Computed values

## rock-salt stannous telluride
PBE0 results
bulk modulus K: 44 GPa
expt.: bulk modulus = 44.7 GPa (cubic, single crystal, 150 K, from single-crystal elastic constants)

## pyrochlore Y2Ti2O7 (space group Fd-3m)
r2SCAN0 results
bulk modulus K: 218 GPa
expt.: bulk modulus = 170.7 GPa (single crystal, resonant ultrasound spectroscopy)

## monoclinic CuMnO₂ (space group C2/m)
PBE+U, Reuss's bound, as under hydrostatic pressure results
bulk modulus K: 88 GPa
expt.: bulk modulus = 116 GPa (monoclinic distorted delafossite, powder, synchrotron XRD in diamond anvil cell)

## rhombohedral dipotassium magnesium dicarbonate (K₂Mg(CO₃)₂) (space group R3̄m)
rVV10, Reuss's bound, as under hydrostatic pressure results
bulk modulus K: 57 GPa
expt.: bulk modulus = 57 GPa (single crystal, synchrotron single-crystal XRD in a diamond-anvil cell)

## magnesite (MgCO3) (space group R-3c)
MS2 results
bulk modulus K: 117 GPa
expt.: bulk modulus = 117 GPa

## rock-salt lead monoselenide
revPBE+D3 results
bulk modulus K: 52 GPa
expt.: bulk modulus = 48.5 GPa

## body-centered orthorhombic beryllium dihydride
DFT-HSE06 results
bulk modulus K: 25 GPa

## hcp dysprosium (space group P6₃/mmc)
PET-OMat, Reuss's bound at 300 K, on a structure that the potential relaxed and DFT didn't results
bulk modulus K: 35 GPa
expt.: bulk modulus = 41.1 GPa (adiabatic)

## cubic europium hexaboride (EuB₆) (space group Pm3̄m)
PBEsol, Reuss's bound at 300 K, on the crystal relaxed again in that results
bulk modulus K: 152 GPa
expt.: bulk modulus = 139 GPa (powder, 295 K, synchrotron X-ray diffraction to 30 GPa in neon)

## cubic cobalt triphosphide (CoP₃) (space group Im3̄)
PBE0 results
bulk modulus K: 161 GPa
expt.: bulk modulus = 152 GPa (skutterudite)

## NaCl-type lithium bromide
r2SCAN, Reuss's bound at 300 K results
bulk modulus K: 23 GPa
expt.: bulk modulus = 26.3 GPa (4.2 K)

## h-lutetium manganite (space group P6₃cm)
PBE+U results
bulk modulus K: 153 GPa